First-principles data

## TaWO4 (space group Cmmm, #65)
revPBE results
remark: without LO-TO splitting
top zone-centre optical mode: 669 cm⁻¹

## ordered PbS0.5Se0.5 (space group R-3m, #166), +2.4% biaxial strain in the (10-10) plane, other dimensions held
DFT (PBE) results
calculated min. direct gap: 0.588 eV
expt.: unstrained PbS0.5Se0.5 (alloy, Fm-3m): band gap = 0.33 eV (300 K)